First-principles data

YInN2 in P3m1 / SevenNet-0 (machine-learned potential) / mean atomic volume: 17 Å³/atom
Hf4Zr2C5N in Pm / DFT-PBEsol / mean atomic volume: 12 Å³/atom
rock-salt barium monotelluride in Fm-3m / PET-MAD-S 1.6 (machine-learned potential) / mean atomic volume: 44 Å³/atom; vs lab value: volume 42.62 Å³/atom (diffraction)
ordered Hf1.5Zr1.5N2 in Cm / PET-OMat-S (machine-learned potential) / mean atomic volume: 14 Å³/atom
BaMg4Y in P-6m2 / WC / mean atomic volume: 28 Å³/atom
WMnCo2P2 in Pmn21 / DFT-PBEsol / mean atomic volume: 11 Å³/atom
Sn2GeSiC2N8 in Pm / PET-OMat-S+D3(BJ) (machine-learned potential) / mean atomic volume: 11 Å³/atom
copper thiogallate in Pmn21 / DFT-PBE / mean atomic volume: 19 Å³/atom; vs lab value: CuGaS2 (I-42d): volume 18.72 Å³/atom (diffraction)
mercury selenogallate in C2 / DFT-PBEsol / mean atomic volume: 25 Å³/atom
CsK3Ta2Cl12 in P-4m2 / DFT-PBE / mean atomic volume: 30 Å³/atom
BaPSe3 in P21/c / MACE-MPA-0 (machine-learned potential) / mean atomic volume: 31 Å³/atom; vs lab value: volume 28.68 Å³/atom (diffraction)
columbium carbide in I4/mmm / DFT-PBEsol / mean atomic volume: 11 Å³/atom; vs lab value: NbC (Fm-3m): volume 11.16 Å³/atom (diffraction)